Calculated properties

| Formula | Space group | Case | expt. | Functional | Theoretical smallest direct gap [eV] |
|---|---|---|---|---|---|
| InGaAlAs3 | Imm2 | (100) surface, 8.2 Å film | - | HSE06@PBE | 1.773 |
| Si2N2O | Cmc21 | - | - | PBE0@PBE | 7.143 |
| cubic HfNF (110) surface | F-43m | film 16.3 angstroms in thickness | - | HSE06@PBE | 4.611 |
| YNbO4 | P21 | (100) surface, 10.2 Å film | bulk YNbO4 (C2/c): optical gap = 4.3 eV (luminescence excitation spectrum) | HSE06@PBE | 4.660 |
| Sb3GaSeS3Te2 | Cm | - | - | HSE06@PBE | 0.847 |
| α-Bi2Se3 | - | two-dimensional (2D) nanosheet, 3-layer | Bi2Se3 (tetradymite-type, 6 quintuple layers, R-3m): optical gap = 0.5 eV (few layers, film, 6 layers, optical absorption) | LDA | 0.381 |
| SnPtS2Se2 | Pm | sheet, 1 layer | - | rev-vdW-DF2 | 1.319 |
| zinc-blende GaAs | F-43m | (110) surface, 8.0 Å film | bulk GaAs (sphalerite, F-43m): band gap = 1.42 eV (298 K) | GGA-PBEsol | 1.266 |
| orthorhombic AlIn2As2Sb (100) surface | Imm2 | film 8.7 angstroms in thickness | - | GGA-PBE | 0.909 |
| rhombohedral ScAgS2 (scandium silver sulfide) | R3m | (11-20) slab, film 3.7 angstroms in thickness | - | HSE | 3.156 |
| trigonal ordered CuIn0.5Ga0.5O2 (10-10) surface | P-3m1 | film 10.9 angstroms in thickness | - | GGA-PBEsol | 0.776 |
| wurtzite AlP | P63mc | - | AlP (zincblende, F-43m): smallest direct gap = 3.58 eV (300 K) | HSE06@PBE | 3.226 |
| trigonal ordered Mg0.5Zn0.5S0.5Se0.5 (11-20) surface | P3m1 | film 4.1 angstroms in thickness | - | PBE+U | 3.182 |
| β-Ge3N4 (0001) surface | - | film 4.6 angstroms in thickness | - | PBE+D3 | 0.342 |
| InGaSeTe | R3m | sheet, 1 layer | - | HSE06@PBE | 1.079 |
| hexagonal WSeTe | P63mc | two-dimensional (2D) nanosheet, layer number N = 1 | - | GGA-PBE | 1.420 |
| hexagonal Na3Bi | P63/mmc | (0001) surface, 19.3 Å film | Na3Bi (bilayer (two triple layers), (001) oriented, P63/mmc): band gap = 0.41 eV (few layers, film, 2 layers, 5 K, scanning tunnelling spectroscopy) | HSE | 0.409 |
| trigonal ordered GaSe0.5S0.5 | P-3m1 | - | - | PBE+D3(BJ) | 1.198 |
| orthorhombic GeSi5 (100) surface | Imm2 | H-terminated 7.8 Å slab | - | GGA-PBE | 1.186 |
| monoclinic GaTe | - | - | band gap = 1.65 eV (room-temperature photoluminescence peak) | PBE+D3(BJ) | 0.776 |
| orthorhombic AlGa2P3 (aluminum gallium phosphide) | Cmc21 | (100) slab, film 5.8 angstroms in thickness | - | GGA-PBE | 1.540 |
| trigonal ordered ZnSe0.5Te0.5 | P3m1 | - | ZnSe0.5Te0.5 (alloy, F-43m): band gap = 2.3 eV | HSEsol | 1.391 |
| chalcopyrite SnCdAs2 (110) surface | - | film 8.6 angstroms in thickness | bulk SnCdAs2 (chalcopyrite, I-42d): band gap = 0.26 eV (0 K) | HSE | 1.378 |
| monoclinic AgKSiO3 (001) surface | C2/c | film 7.5 angstroms in thickness | - | GGA-PBEsol | 2.345 |
| GaAl2AsSb2 | P3m1 | (11-20) surface, 4.3 Å film | - | HSE06@PBE | 2.102 |
| matlockite-type BaFCl (100) surface | P4/nmm | film 8.9 angstroms in thickness | - | vdW-DF-cx | 5.771 |
| zircon-type VLuO4 (110) surface | - | film 10.0 angstroms in thickness | bulk VLuO4 (I41/amd): band gap = 3.8 eV (single crystal) | HSE | 4.239 |
| BeTe | F-43m | (110) surface, 13.9 Å film | bulk BeTe (F-43m): smallest direct gap = 4.1 eV (298 K) | HSE06@PBE | 2.817 |
| RbLaO2 | R-3m | (11-20) surface, 5.6 Å film | - | HSE06@PBE | 2.686 |
| trigonal HfSSe | P3m1 | two-dimensional (2D) nanosheet, 4-layer | - | GGA-PBE | 1.597 |
| tetragonal MgSb2O6 | P42/mnm | - | optical gap = 4.05 eV (the middle of three measurements from 3.86 to 4.3 eV, at an unstated temperature) | MS2 | 1.801 |
| SnGeSeTe | P4mm | (110) surface, 11.8 Å film | - | HSE06@PBE | 0.884 |